Simulation summary

## spinel LiV2O4, biaxial ε_∥ = +1.5%, (001) plane
rSCAN results
DOS near E_F (about ±0.4 eV): 0.362 states/eV per atom
spin polarization around the Fermi energy: 94.55 %
highest spin magnetic moment among all atomic sites: 1.431 Bohr magnetons

## Pb2Ge5Si5 (space group P3m1)
DFT (LDA) results
DOS near E_F (about ±0.4 eV): 0.114 states/eV per atom

## rhombohedral ordered Si3.5Ge1.5C2 (space group R3m), 1 GPa
GFN1-xTB (tight binding) results
DOS near E_F (about ±0.4 eV): 0.261 states/eV per atom

## WVO4 (space group P21/c)
DFT (PBEsol) results
DOS near E_F (about ±0.4 eV): 0.577 states/eV per atom
spin polarization around the Fermi energy: 24.86 %
highest spin magnetic moment among all atomic sites: 1.636 Bohr magnetons

## Hf8C5 (space group R-3m), -2% biaxial strain in the (0001) plane
DFT (LDA) results
DOS near E_F (about ±0.4 eV): 0.428 states/eV per atom

## MnCuCo2Pt2Ni2 (space group P4/mmm)
DFT (PBE) results
DOS near E_F (about ±0.4 eV): 1.155 states/eV per atom
spin polarization around the Fermi energy: -36.21 %
highest spin magnetic moment among all atomic sites: 3.255 Bohr magnetons

## orthorhombic BaLaAu10 (space group Pmmm)
DFT (PBEsol) results
DOS near E_F (about ±0.4 eV): 0.424 states/eV per atom

## trigonal TiNbW2Co8 (space group P3m1), biaxial ε_∥ = +0.75%, (11-20) plane
DFT (PBEsol) results
DOS near E_F (about ±0.4 eV): 1.490 states/eV per atom
spin polarization around the Fermi energy: -3.03 %
highest spin magnetic moment among all atomic sites: 0.402 Bohr magnetons
E(ε) − E(0): 1.905 meV/atom
mean biaxial stress (tension positive): 3.674 GPa

## orthorhombic W2TiVO8 (space group Immm), biaxial ε_∥ = -2.4%, (001) plane
DFT (r2SCAN) results
remark: not the ground state
DOS near E_F (about ±0.4 eV): 0.283 states/eV per atom
spin polarization around the Fermi energy: 40.27 %
highest spin magnetic moment among all atomic sites: 1.433 Bohr magnetons

## monoclinic HfZr5N6 (space group Cm), biaxial ε_∥ = -2.4%, (001) plane
DFT (r2SCAN) results
DOS near E_F (about ±0.4 eV): 0.228 states/eV per atom

## hexagonal TaNbCN (space group P-6), biaxial ε_∥ = +1.5%, (11-20) plane
DFT (r2SCAN) results
DOS near E_F (about ±0.4 eV): 0.326 states/eV per atom

## Si7C6Ge (space group Cm), at 8 GPa
AM05 results
DOS near E_F (about ±0.4 eV): 0.154 states/eV per atom

## tetragonal La3RuAl2O9 (space group P4/mmm)
revTPSS results
DOS near E_F (about ±0.4 eV): 0.191 states/eV per atom

## monoclinic CoNiO2 (space group P2/m)
DFT (LDA) results
remark: doubtful
DOS near E_F (about ±0.4 eV): 1.067 states/eV per atom

## trigonal ordered Ta0.25Nb0.75SSe (space group P3m1)
DFT (PBE) results
remark: doubtful
DOS near E_F (about ±0.4 eV): 0.687 states/eV per atom

## RuIrCu6Al8 (space group Cmmm), +0.5% uniaxial strain along [100]
revPBE results
DOS near E_F (about ±0.4 eV): 0.303 states/eV per atom
E(ε) − E(0): 0.118 meV/atom
applied uniaxial stress (σ > 0 for tension): 0.500 GPa

## monoclinic ordered WGe0.5Si1.5 (space group P2/m)
DFT (r2SCAN) results
DOS near E_F (about ±0.4 eV): 0.123 states/eV per atom

## tetragonal RuPtPd4Si6 (space group I-42m)
DFT (r2SCAN) results
DOS near E_F (about ±0.4 eV): 0.543 states/eV per atom

## monoclinic NaVO2 (space group C2/m)
revPBE results
DOS near E_F (about ±0.4 eV): 0.515 states/eV per atom
highest spin magnetic moment among all atomic sites: 1.433 Bohr magnetons
experimental value: ordered moment 0.98 μB (powder, for V)

## trigonal Al4N3As (space group P3m1)
vdW-DF-cx results
remark: doubtful: the cells may differ in a second way, such as a distortion that only some of them made, so their differences needn't come from the stated change
DOS near E_F (about ±0.4 eV): 0.151 states/eV per atom

## hexagonal V2WC3 (space group P-62c)
DFT (r2SCAN) results
DOS near E_F (about ±0.4 eV): 0.750 states/eV per atom

## monoclinic Si8C7Ge (space group Pm), uniaxial strain ∥ [001]: +2.4%
DFT (PBEsol) results
DOS near E_F (about ±0.4 eV): 0.077 states/eV per atom

## orthorhombic Ta5NbN6 (space group Imm2)
DFT (PBE) results
DOS near E_F (about ±0.4 eV): 0.119 states/eV per atom

## monoclinic TaNbS5 (space group P2/m)
rSCAN results
DOS near E_F (about ±0.4 eV): 0.475 states/eV per atom